copper aluminum selenide (P42/m, no. 84), (001) biaxial strain, ε = +0.75% / r2SCANh / average volume per atom: 27 Å3/atom; vs experiment: unstrained CuAlSe2 (I-42d): volume 21.54 Å³/atom (diffraction)
SnCd2SiP4 (I-4, no. 82), (110) biaxial strain, ε = +1.2% / PBEsol (remark: doubtful) / static dielectric constant: 15
VNa3H6 (R-3, no. 148), with the lattice vectors of Na3CrH6 / revTPSS / net magnetic moment μ: 0.2 μB per atom
Zn5BeS4Te2 (P3m1, no. 156) / PBEsol / bulk modulus B0: 68 GPa
WV4Ti (F-43m, no. 216), (001) biaxial strain, ε = -2% / r2SCAN / lowest zone-center optical phonon frequency (negative if imaginary): 116.1 cm-1
InAgSr (Imm2, no. 44), (001) biaxial strain, ε = -2.25% / PET-OMAD-S (machine-learned potential) / lowest zone-center optical phonon frequency (negative if imaginary): 54.66 cm-1
MgNaRbCl4 (I4mm, no. 107) / rSCAN / average volume per atom: 27 Å3/atom
CaBi2SnO6 (R3) / MACE-MPA-0 (machine-learned potential) (remark: without LO-TO splitting) / highest Γ-point phonon frequency: 547 cm-1
Zn3STe2 (P-3m1, no. 164) / PBEsol (remark: without LO-TO splitting) / highest Γ-point phonon frequency: 198 cm-1
RbO2Cl (Cmcm, no. 63), applied [001]–[100] shear of +3.6% / r2SCAN / lowest zone-center optical phonon frequency (negative if imaginary): 23.94 cm-1 / average electronic part of the relative permittivity: 2.455 / polarization-averaged long-wavelength refractive index: 1.567
Ta2AlC (R3m) / AM05 / N(E) within ~0.2 eV of EF: 0.334 states/eV per atom / average Fermi velocity: 5.642 10⁵ m/s
SrCu2SiS4 (I-42m), +2.4% biaxial strain in the (001) plane / r2SCAN / static dielectric constant: 11